baryte-type CsMnO4: calculated and measured properties

Density. Calculations give 3.418 g/cm³ with HSE. Experiment gives 3.507 g/cm³ and 3.579 g/cm³ (orthorhombic).

Volume. Calculations give 18.81 Å³/atom with GGA-PBEsol, 18.18 Å³/atom with r2SCAN+rVV10, 19.22 Å³/atom with r²SCAN and 20.39 Å³/atom with HSE. Measurements give 19.32 Å³/atom (diffraction).